DFT results

According to LDA, Ca₂MgAuN in #123 has a second-order elastic constant C33 of 138.7 GPa, a second-order elastic constant C44 of 42.16 GPa, a Voigt-Reuss-Hill Poisson ratio ν_VRH of 0.261, a polycrystalline longitudinal sound velocity of 4.888 km/s, a transverse sound velocity vt of the polycrystalline aggregate of 2.781 km/s and an elastic Debye temperature θD of 345.9 K.
According to SCAN+rVV10, Cd₄PbS₃Te₂ in #8 (remark: doubtful: it includes the strain energy of another functional's geometry) has a formation energy per atom of -0.5 eV atom⁻¹.
According to HSE06, Mg₂Cu₂BiSb in #115 (remark: without LO-TO splitting) has a highest-frequency Γ mode without LO–TO splitting of 218 cm⁻¹.
At the HSE06+D3 level, C₁₀H₆O₆ in #15 (pressurized to 3 GPa) shows a cell volume per atom of 9 Å³/atom. When C10H6O6 (C2/c) at ambient pressure is measured, the volume is 10.47 Å³/atom (296 K, diffraction).
At the HSE06 level, Cd₃HgS₃Se in #123 shows a density of states N(E) averaged over approximately EF ± 0.2 eV of 0.064 states/eV per atom.
At the BEEF-vdW level, Ru₅Pt₄Mn in #123 (cell parameters taken from Fe₅Pt₄Mn) shows a computed band-gap energy of 0.0 eV.
According to EAM (force field), Co4PdPt3 in P-6m2 has a second-order elastic constant C44 of 54.12 GPa, a Voigt-Reuss-Hill Poisson ratio ν_VRH of 0.383, a polycrystalline longitudinal sound velocity of 4.507 km/s, a transverse sound velocity vt of the polycrystalline aggregate of 1.961 km/s and an elastic Debye temperature θD of 282.0 K.
According to HSE12, Ag5Al7 in Amm2 has a computed band-gap energy of 0.0 eV.
According to r²SCAN, Hf2N2O in C2/m has a mean first-shell distance at the Hf site of 2.225 Å.
According to mBEEF, Ba₂CuFeO₃S in #129 (-3.6% equibiaxial strain in (100)) has a density of states N(E) averaged over approximately EF ± 0.4 eV of 0.136 states/eV per atom, a spin polarisation in the vicinity of the Fermi level of -31.63 % and a maximum site-projected spin moment of 4.016 μ_B.
At the LDA level, Ba₂NiO₃F in #129 shows a computed band-gap energy of 0.0 eV.
At the PBEsol level, BiS₂ in #15 shows a computed minimum direct band gap of 0.557 eV.